Simulation summary

Task: estimate the DFT (PBE) result for ZrVN₂ (Pmmn) (in the unit cell of ZrTiN₂).
Answer: density of electronic states g(E) within roughly 0.2 eV on either side of the Fermi level 0.576 states/eV per atom

Task: estimate the DFT (PBEsol) result for In₂GaYN₄ (Pm) (-2% uniaxial strain parallel to [001]).
Answer: atomic volume 14.8 Å^3/atom

Task: estimate the MACE-MPA-0 (machine-learned potential) result for smithsonite (ZnCO₃) (+2.25% biaxial strain parallel to (0001)).
Answer: strain energy 7.669 meV/atom and ⟨σ∥⟩ (tension positive) 5.422 GPa

Task: estimate the RPBE result for zinc-blende AlAs (F-43m) (under +2.25% shear between [110] and [001]).
Answer: strain energy 1.903 meV/atom and tangential stress 1.126 GPa

Q: What does HSE06@PBE give for Cs₂PdI₂F₄ (C2/m) (+1.2% biaxial strain parallel to (010))?
A: The theoretical VBM–CBM gap is 1.43 eV.

Task: estimate the PW91 result for ScAlO3 (R3c).
Answer: hole conductivity effective mass (directional harmonic mean) 1.128 mₑ

Q: What does PET-OMat-S (machine-learned potential) give for InLiZnS₂ (I-4m2)?
A: The lowest optical-branch frequency at the BZ center (negative for an imaginary mode) is -30.20 cm-1.

Task: estimate the AM05 result for PbV₃Ge₄ (Amm2).
Answer: density of electronic states g(E) within roughly 0.2 eV on either side of the Fermi level 0.836 states/eV per atom, electron spin polarization in an energy window around EF 15.60 % and maximum local spin moment 1.191 μ_B

Q: What does WC give for SrRuO3 (I4/mcm)?
A: The net spin moment is 0.35 Bohr magnetons per atom.
Measurements on SrRuO3 (orthorhombic) find a saturation moment per atom of 0.28 μB (low temperature).

Task: estimate the MACE-MPA-0 (machine-learned potential) result for ordered CoGe₀.₂₅Si₀.₇₅ (R3) (-0.5% biaxial strain parallel to (0001)).
Answer: strain energy 0.767 meV/atom and ⟨σ∥⟩ (tension positive) -2.220 GPa

Q: What does PBE+D3(BJ) give for BiNbSe₄ (P-6m2)?
A: The density of electronic states g(E) within roughly 0.2 eV on either side of the Fermi level is 0.845 states/eV per atom.

Q: What does PET-OMAD-S (machine-learned potential) give for NbTiSiGe (Pmmm) (remark: without LO-TO splitting)?
A: The highest-frequency Γ mode without LO–TO splitting is 376 cm-1.

Task: estimate the DFT (PBE) result for HfNb2WN2 (P4mm).
Answer: density of electronic states g(E) within roughly 0.2 eV on either side of the Fermi level 0.739 states/eV per atom

Task: estimate the PET-MAD-S 1.6 (machine-learned potential) result for HfZr₄NbN₆ (Cm).
Answer: lowest optical-branch frequency at the BZ center (negative for an imaginary mode) 101.1 cm-1

Task: estimate the DFT (PBEsol) result for MgTa₂O₆ (P4₂/mnm) (-1.6% uniaxial strain parallel to [001]).
Answer: hole conductivity effective mass (directional harmonic mean) 2.112 mₑ, strain energy 3.159 meV/atom and stress along the uniaxial loading direction (positive for tension) -5.469 GPa

Task: estimate the DFT (PBE) result for NaBiS₂ (R-3m).
Answer: theoretical minimum direct band gap 1.619 eV
Experiment gives NaBiS2 (alloy, Fm-3m) a band gap of 1.4 eV (nanostructure, optical absorption).